Computed values

[PBE+D3(BJ)] Hf3S4Se2 [P-3m1], ordered, space group P-3m1, 33% unlike pairs: lattice constant a = 3.643 Å, c-axis lattice parameter = 17.57 Å, density = 6.758 g/cm3, ⟨d_NN⟩ = 2.569 Å
[PBEsol] Cs3BiSbBr9 [P3m1], shear strain of +2.25% between the [11-20] and [1-100] directions: m_e* = 0.36 m_e
[PBE+U] cuprite (Cu2O): cell volume per atom = 14 Å³/atom [experiment: volume = 12.96 Å³/atom (diffraction)]
[LDA] CdAs2 [I4122]: cell volume per atom = 24 Å³/atom
[PET-MAD-S 1.6 (machine-learned potential)] BaSrTa2O6 [P4/mmm], -0.8% uniaxial strain along [100]: cell volume per atom = 13 Å³/atom
[PBE] orthorhombic Mo2C: lattice constant a = 4.744 Å, b-axis length = 6.069 Å, c-axis lattice parameter = 5.224 Å, density = 9.004 g/cm3, ⟨d_NN⟩ = 2.099 Å [experiment: a = 4.731 Å (powder XRD, on the paper's own axes), density = 8.9 g/cm³ (α)]
[PET-OMat-S (machine-learned potential)] InGa2AlSb4 [Cm]: heat of formation = -0.1 eV atom⁻¹
[revPBE] Au3Al2GaTe6 [Cm]: calculated energy gap = 0.0 eV